DFT results

[r2SCAN] triclinic AuTi15O32 (P-1, No. 2): V/N = 10.6 Å^3/atom
[r²SCAN+rVV10] monoclinic K11Zn8InF28 (C2/m, No. 12): V/N = 14.3 Å^3/atom
[r²SCANh] orthorhombic YAl2N3 (Cmc21, No. 36): V/N = 12.3 Å^3/atom
[r2SCAN] orthorhombic Ir2Ga (Pbam, No. 55): V/N = 14.1 Å^3/atom
[r²SCAN+rVV10] 2H-MoTe2 (P63/mmc): V/N = 25.7 Å^3/atom [measured: volume 24.96 Å³/atom (diffraction)]
[PBEsol] trigonal LiTi20TaC12O11 (P31m, No. 157): V/N = 10.5 Å^3/atom
[r²SCAN+rVV10] monoclinic Bi3O4I (P2/c, No. 13): V/N = 20.5 Å^3/atom
[r²SCAN+rVV10] AgTa3V2O13 (P1): V/N = 14.5 Å^3/atom
[r2SCAN] Pb5Ru8O26 (R-3m): V/N = 13.5 Å^3/atom
[r2SCAN] MgSc2Se4 (P6122): V/N = 23.3 Å^3/atom
[r²SCAN+U] monoclinic vanadium(II) phosphate (V3(PO4)2) (P21/c, No. 14): V/N = 11.6 Å^3/atom
[r2SCAN] rhombohedral In6MoO12 (R-3, No. 148): V/N = 12.3 Å^3/atom
[r2SCAN] monoclinic CaBiZnVO6 (P21/m, No. 11): V/N = 14.6 Å^3/atom
[r2SCAN] orthorhombic CsZr18Se4S12 (Cmm2, No. 35): V/N = 20.7 Å^3/atom
[r2SCAN] orthorhombic ordered NbAlGe0.5Si0.5 (Pmma, No. 51): V/N = 15.9 Å^3/atom
[r2SCAN] CsRb3InHf2ZrSbO12 (P3m1): V/N = 14.5 Å^3/atom
[r2SCAN] orthorhombic Pd5Au4Sn (Cmmm, No. 65): V/N = 16.4 Å^3/atom
[r2SCAN] monoclinic Sc6Hf(CN2)2N6 (C2/m, No. 12): V/N = 12.5 Å^3/atom
[r²SCAN+rVV10] cubic tellurium dioxide (TeO2) (Ia-3, No. 206): V/N = 15.3 Å^3/atom [measured: TeO2 (P41212): volume 14.70 Å³/atom (diffraction)]
[rev-vdW-DF2] monoclinic Hg3Ti5Br10 (Cm, No. 8): V/N = 27.9 Å^3/atom
[r2SCAN] Ni3Pt7 (R-3m): V/N = 14.2 Å^3/atom
[r2SCAN] Hf4GaPb2N2 (P63/mmc): V/N = 18.8 Å^3/atom
[HSE06] triclinic Cd15Ga16SnO16N16 (P1, No. 1): V/N = 13.5 Å^3/atom
[r2SCAN] orthorhombic W6GaSi (Pmma, No. 51): V/N = 15.2 Å^3/atom